DFT results

| formula | space group | system | method | remark | result | experiment |
|---|---|---|---|---|---|---|
| CI2OS | P21/c | - | rVV10 | - | lowest Γ-point phonon frequency excluding acoustic modes (imaginary reported as negative) 18.81 cm⁻¹ | - |
| Pb₃Hg₂S₃Te₂ | I-4m2 | at the lattice parameters of Cd₃Hg₂S₃Te₂ | vdW-DF3-opt1 | - | calculated band gap 0.32 eV | - |
| Hg₃MgS₂Se₂ | Cmm2 | - | GGA-PBEsol | doubtful: two programs disagree under PBEsol | extinction coefficient at 589 nm 0.738 | - |
| ScMnGa | P4/nmm | - | r²SCAN | doubtful | E_f -0.46 eV/atom | - |
| La₂IrIn₈ | P4/mmm | -1% axial strain in the [110] direction | PET-MAD-S 1.6 (machine-learned potential) | - | average volume per atom 24.8 Å³/atom | unstrained La2IrIn8 (P4/mmm): volume = 24.79 Å³/atom (293 K, diffraction) |
| YScGa2O6 | P-3 | - | DD-RSH-CAM | - | calculated band gap 5.88 eV | - |
| infinite-layer CaCuO₂ | - | - | rMS-RPBEl | - | DOS within ~0.2 eV of EF 0.176 states/eV per atom; average Fermi velocity 6.796 10⁵ m/s | - |
| SrCaFeGeO₆ | I-4m2 | - | PBEsol+SOC | - | DOS within ~0.4 eV of EF 0.344 states/eV per atom; maximum local spin moment 2.772 Bohr magnetons; max. abs. orbital moment on a single atom 0.026 Bohr magnetons | - |
| Cu₂ZnSi₂ | C2/m | biaxially strained by +1% in the (001) plane | GGA-PBEsol | - | DOS within ~0.2 eV of EF 0.296 states/eV per atom; average in-plane stress (σxx + σyy)/2 (tensile > 0) 1.170 GPa | - |
| TaNiPt | C2/m | - | HSE06 | - | calculated band gap 0.00 eV | - |
| Ta₂Mo₅Co | Pmmm | - | PBEsol+DMFT | - | maximum long-time d-shell magnetic moment in the paramagnetic phase 0.921 Bohr magnetons; largest instantaneous d-electron local moment 1.778 Bohr magnetons; mass enhancement factor 1.960 | - |
| AsRhF₆ | R-3 | - | rSCAN | - | calculated band gap 1.61 eV | - |
| CrN | I4/mmm | - | GAM | - | average volume per atom 9.3 Å³/atom | CrN (Fm-3m): volume = 8.92 Å³/atom (diffraction) |
| Nb₅WC₃N₃ | P3m1 | -2.25% biaxial (10-10) strain at constant perpendicular cell length | PET-OMAD-S (machine-learned potential) | - | strain-induced change in total energy 26.78 meV atom⁻¹; average in-plane stress (σxx + σyy)/2 (tensile > 0) -18.75 GPa | - |
| V₂Re₂S₃Te₅ | P3m1 | - | PBEsol+DMFT | - | maximum long-time d-shell magnetic moment in the paramagnetic phase 0.832 Bohr magnetons; largest instantaneous d-electron local moment 2.044 Bohr magnetons; mass enhancement factor 1.433 | - |
| Zr₂Au₂C | R-3m | - | MACE-MPA-0 (machine-learned potential) | - | bulk modulus K 125 GPa | - |
| MgCu2WN4 | I-42m | +3% uniaxial strain along [100] | r²SCAN | - | average volume per atom 12.0 Å³/atom | - |
| VMn₂GaO₆ | R3 | - | CHGNet 0.3.0 (machine-learned potential) | without LO-TO splitting | maximum zone-center phonon frequency (no LO-TO splitting) 618 cm⁻¹ | - |
| CoRhNiAg | Cmm2 | at the lattice parameters of RuRhNiAg | r²SCAN | - | net magnetization 0.85 μB/atom | - |
| Zr2Ag2ZnF14 | C2/m | - | GGA-PBEsol | doubtful | orientationally averaged effective hole mass (harmonic average) 1.931 mₑ | - |
| Na₂OsCl₆ | R-3 | biaxially strained by -1.5% in the (0001) plane | optPBE-vdW | - | net magnetization 0.22 μB/atom | - |
| Mg₂CuAlSe₄ | I-42m | - | vdW-DF | - | calculated direct gap Eg,dir 1.311 eV | - |
| SiSSe | P2₁/c | -1% axial strain in the [001] direction | HSE06+D3 | - | calculated band gap 3.86 eV | - |
| Nb3VTe8 | P-6m2 | - | rVV10 | - | net magnetization 0.09 μB/atom | - |
| C₂H₆Br₅SeTa | Cmc2₁ | - | r2SCAN+D3(BJ) | - | lattice parameter a 8.459 Å; lattice constant b 12.28 Å; unit-cell parameter c 11.45 Å; density 3.851 g/cc; avg. NN distance rNN 1.699 Å; min. C–1NN distance 1.085 Å | - |
| Ga₂CuGeO₅ | P3m1 | - | rev-vdW-DF2 | - | average volume per atom 11.0 Å³/atom | - |
| HfWSiGe | P21/m | - | PET-OMat-S (machine-learned potential) | doubtful: it relaxed to a cell whose proportions differ from the given one's by over 8% | lowest Γ-point phonon frequency excluding acoustic modes (imaginary reported as negative) 77.28 cm⁻¹ | - |
| Zr₈Mo | I4/mmm | - | GGA-PBEsol | - | bulk modulus K 97 GPa | - |
| Sr₂CrSbO₆ | C2/m | collinear up-up-down state | AM05+U | - | maximum local spin moment 2.890 Bohr magnetons; ΔE relative to the FM-initialised state 3.551 meV per Cr atom | Sr2CrSbO6 (P-1): ordered moment = 2.368 μB (for Cr, 2 K, neutron powder diffraction) |
| Mo₃Pd | Pm-3n | - | GGA-PBEsol | - | bulk modulus K 270 GPa | - |
| Cu3Au-type Ni₃Pt | - | - | BLYP | doubtful | average Fermi velocity 2.403 10⁵ m/s | - |
| CoNi5 | P-62m | +2% biaxial strain in the (0001) plane, other dimensions held | TM | - | DOS within ~0.2 eV of EF 1.540 states/eV per atom; near-EF spin polarization -79.47 %; maximum local spin moment 1.895 Bohr magnetons | - |